First-principles data

compound; space group; system; method; calculated minimum direct band gap [eV]; experiment
NaLiPNbS6; R3; -; GW (G0W0 from PBE); 2.066; -
InAlAsSb; Pmm2, no. 25; -; revPBE; 0.284; -
calcite calcium carbonate; -; pressure: 6 GPa; PW91; 5.223; -
Sn2HfS5Se; P3m1; -; rev-vdW-DF2; 1.126; -
SrNaP; P-62m, no. 189; (0001)-plane biaxial strain: +1%, cell clamped out of plane; HSE06@PBE; 1.868; -
Ga3Al3As5Sb; P3m1; -1% biaxial strain in the (0001) plane; HSE06; 0.728; -
Ga2In3P3As2; Imm2, no. 44; +0.75% biaxial strain parallel to (010); HSE06; 1.274; -
germanium carbide (GeC); P63mc, no. 186; at the lattice parameters of SiC; PBE; 3.806; -
GaBNP; P-6m2; +1% biaxial strain in the (0001) plane, other dimensions held; LDA; 0.767; -
α-PbO; P4/nmm; +1.5% biaxial strain in the (001) plane; PBE0@PBE; 3.972; unstrained PbO (P4/nmm): smallest direct gap 2.84 eV (300 K, optical absorption)
ordered AgCl0.6Br0.4; Immm, no. 71; -; HSE06@PBE; 2.233; -
ε-indium(II) selenide; -; -1% biaxial strain parallel to (0001); B3PW91; 1.555; unstrained InSe (P-6m2): band gap 1.31 eV (4 K, near-band-edge photoluminescence peak)